Simulation summary

[DFT-PBEsol] NbWMo2C2Si2 [P3m1], 2/2 superlattice: mean atomic volume = 12.6 Å^3/atom
[MACE-MPA-0+D3(BJ) (machine-learned potential)] Ba2CuO2Br [R-3m]: mean atomic volume = 26.4 Å^3/atom [expt.: volume = 25.94 Å³/atom (diffraction)]
[WC] intermetallic CoNiPtCu3 [P3m1], 1/1 superlattice: total magnetic moment per atom = 0.38 μB/atom
[DFT-r2SCAN] Hf2Zr2CN3 [C2/m], 2 + 2 superlattice: mean atomic volume = 12.0 Å^3/atom
[DFT-PBEsol] intermetallic CuAgPdSn [Pm], 1/1 superlattice: mean Ag–neighbor distance (12 nearest neighbors) = 2.847 Å, mean Cu–neighbor distance (12 nearest neighbors) = 2.805 Å
[DFT-r2SCAN] intermetallic Mo6AlIr [P-4m2], 2/2 superlattice: calculated energy gap = 0.00 eV
[PET-OMat-S (machine-learned potential)] intermetallic Co2PdPtNi4 [P2/m], 1/1 superlattice: isotropic shear modulus μ (Hill approximation) = 93.68 GPa, E_Hill = 239.1 GPa
[PET-OMat-S (machine-learned potential)] TiNiGe half-Heusler: B0 = 145 GPa